Ti5Ge3 (P63/mcm): calculated and measured properties

### Volume
| source | value | notes |
|---|---|---|
| DFT (LDA) | 15.22 Å³/atom | calculated |
| revPBE | 16.52 Å³/atom | calculated |
| r2SCAN-L | 16.04 Å³/atom | calculated |
| r2SCANh | 15.87 Å³/atom | calculated |
| PET-OMAD-S (machine-learned potential) | 15.66 Å³/atom | calculated |
| PBE0 | 15.78 Å³/atom | calculated |
| vdW-DF3-opt2 | 15.88 Å³/atom | calculated |
| B3LYP | 16.3 Å³/atom | calculated |
| optB88-vdW | 16.12 Å³/atom | calculated |
| RPBE | 16.63 Å³/atom | calculated |
| PET-OMATPES (a learned potential that was trained on r2SCAN), at its own relaxed structure and not DFT's | 16.06 Å³/atom | calculated |
| DFT-PBEsol | 15.66 Å³/atom | calculated |
| DFT-PBE | 16.24 Å³/atom | calculated |
| revTPSS | 15.73 Å³/atom | calculated |
| lab | 16.06 Å³/atom | diffraction |

### Lattice constant a
| source | value | notes |
|---|---|---|
| DFT (LDA) | 7.431 Å | calculated |
| AM05 | 7.494 Å | calculated |
| revPBE | 7.625 Å | calculated |
| revPBE+D3 | 7.436 Å | calculated |
| rev-vdW-DF2 | 7.54 Å | calculated |
| vdW-DF2 | 7.716 Å | calculated |
| DFT-r2SCAN | 7.55 Å | calculated |
| RPBE | 7.641 Å | calculated |
| DFT-HSE06 | 7.516 Å | calculated |
| DFT-PBE | 7.584 Å | calculated |
| vdW-DF3-opt2 | 7.532 Å | calculated |
| DFT-PBEsol | 7.499 Å | calculated |
| PBE0 | 7.509 Å | calculated |
| HSEsol | 7.458 Å | calculated |
| lab | 7.552 Å | Mn5Si3 type (D8_8), X-ray diffraction |
| lab | 7.56 Å | D8_8 |
| lab | 7.556 Å | polycrystal, powder XRD |

### Band gap
| source | value | notes |
|---|---|---|
| DFT-r2SCAN | 0.00 eV | calculated |
| DFT-PBEsol | 0.00 eV | calculated |
| DFT (LDA) | 0.00 eV | calculated |
| DFT-PBE | 0.00 eV | calculated |
| lab | 0 eV | metallic, no gap |